| Compound | Symmetry | System | Functional | Remark | Result | observed |
|---|---|---|---|---|---|---|
| ordered TiNiSi0.5Ge0.5 | No. 160 | 1/1 SL | RPBE | - | hole eff. mass (directional harmonic avg.) 0.946 m_0 | - |
| LaScO3 | No. 194 | - | DFT-PBE | doubtful | hole eff. mass (directional harmonic avg.) 1.974 m_0 | - |
| cubic perovskite BaTiO3 | - | - | DFT-r2SCAN | - | mean atomic volume 13 Å³ per atom | volume 13.14 Å³/atom (298 K, diffraction) |
| Ba2TaSnO6 | No. 123 | 2/2 SL | DFT-PBEsol | - | near-Fermi-level density of states (DOS, window half-width ≈ 0.4 eV) 0.153 states/eV per atom | - |
| Ti2AgCu | No. 99 | - | r2SCAN+D3(BJ) | - | near-Fermi-level density of states (DOS, window half-width ≈ 0.4 eV) 0.544 states/eV per atom | - |
| HfSTe | - | 2D form, 2L, θ = 180°, Te atop Te | DFT-PBE | doubtful | WF 4.8 eV | - |
| Ti2V2Si3Pd | No. 47 | - | optB86b-vdW | - | near-Fermi-level density of states (DOS, window half-width ≈ 0.4 eV) 0.720 states/eV per atom | - |
| AgCu3Ni2AlSn | No. 25 | 1/1 SL | SevenNet-l3i5 (machine-learned potential) | - | Debye characteristic temperature from elastic data 284.1 K | - |
| In2SeS | - | sheet, two layers, turned 180°, Se over S | DFT (LDA) | doubtful | electron affinity χ 5.2 eV | - |
| WTe2 | - | 2D form, parallel-stacked bilayer with Te in the hollow position | DFT-r2SCAN | - | calculated smallest direct gap 1.124 eV | - |
| ordered Pb2CSi0.5Ge0.5 | No. 6 | 2/2 SL | DFT-PBEsol | - | mean atomic volume 24 Å³ per atom | - |
| CsSnClBr2 | No. 123 | - | DFT-r2SCAN | - | mean atomic volume 38 Å³ per atom | - |
| GdScO3 | No. 156 | 3/3 SL | DFT-PBE | - | net spin moment 1.4 Bohr magnetons per atom | - |
| IrCoSi2 | No. 26 | - | MACE-MPA-0 (machine-learned potential) | - | mean atomic volume 13 Å³ per atom | - |
| DyLuIr6B4 | P6/mmm | 1 + 1 superlattice | PET-OMat-S (machine-learned potential) | - | mean atomic volume 13 Å³ per atom | - |
| MgCdZn2O4 | Pm | 1 + 1 superlattice | SevenNet-l3i5 (machine-learned potential) | - | Debye characteristic temperature from elastic data 363.2 K | - |
| Ga2SeS | - | sheet, two layers, parallel, S over a hollow | PBE+D3(BJ) | doubtful | VBM depth below vacuum 5.4 eV | - |
| PdPtSi2 | No. 31 | 2/2 SL | MACE-MPA-0 (machine-learned potential) | - | B0 166 GPa | - |
| HfSnS2Se2 | No. 156 | - | rev-vdW-DF2 | - | length of lattice vector a 3.731 angstrom; c-axis length 12.16 angstrom; theoretical density 5.882 g/cm^3; mean NN distance 2.637 angstrom; average distance between Hf and its 6 nearest neighbours 2.568 angstrom | - |
| NaLaTiSnO6 | No. 99 | 1/1 SL | DFT-PBEsol | - | theoretical density 5.681 g/cm^3; mean NN distance 2.098 angstrom; length of lattice vector a 3.936 angstrom; c-axis length 8.010 angstrom; average distance between Ti and its 6 nearest neighbours 1.955 angstrom; average distance between Sn and its 6 nearest neighbours 2.034 angstrom | - |
| Ti2NbVCr2N6 | P3m1 | 1 + 1 superlattice | DFT-PBEsol | - | mean atomic volume 9 Å³ per atom | - |
| YTaSiGe | No. 7 | 2/2 SL | DFT-r2SCAN | - | average distance between Si and its 2 nearest neighbours 2.483 angstrom; average distance between Ge and its 2 nearest neighbours 2.555 angstrom | - |
| HgGeO3 | No. 167 | - | DFT-PBEsol | - | enthalpy of formation -1.1 eV atom⁻¹ | - |
| CoCu | No. 123 | 3/3 SL | DFT-PBEsol | - | net spin moment 0.8 Bohr magnetons per atom | - |